L12 ZrAl3 / r²SCAN / density: 4.20 g/cm³ / energy above competing phases: 23 meV/atom / cohesive energy: 4.62 eV/atom / states at Fermi level: 0.41 per eV per atom [experimental value: ZrAl3 (tetragonal, I4/mmm): density = 4.1 g/cm³]
LaIrInSn2 in P4/nmm / r²SCAN / net magnetic moment: 0.00 μB per atom
ThRe2Si2C in P4/mmm / r²SCAN / density: 12.08 g/cm³ / energy above competing phases: 87 meV/atom / cohesive energy: 6.77 eV/atom / states at Fermi level: 0.65 per eV per atom
CaGaSiH in P3m1 / r2SCAN+rVV10 / volume: 16.8 Å³ per atom [experimental value: volume = 17.26 Å³/atom (diffraction)]
KAgMg2Cl6 in Pmc21, element: Ag, temperature: 600, vacancies: 4 / PET-MAD, by classical dynamics (remark: an upper limit) / log10 of Ag's tracer diffusion coefficient (or its upper limit) at 600 K with 4% of its sites empty, in dynamics under a universal potential: -6.92 cm²/s / log10 of Ag's ionic conductivity (or its upper limit) at 600 K with 4% of its sites empty, in dynamics under a universal potential: -2.83 S/cm
Si: the Si(001) surface with 1 Cl, 1 P, 1 Si and 2 H added, structure 867bf5 / PBEsol / energy from the start: -3.47 eV
Sr3CrN4 in Pbca / HSE06 / calculated least direct gap: 2.55 eV
TiHCl in R-3m / r2SCAN+rVV10 (remark: the magnetic order is undecided) / net magnetic moment: 0.04 μB per atom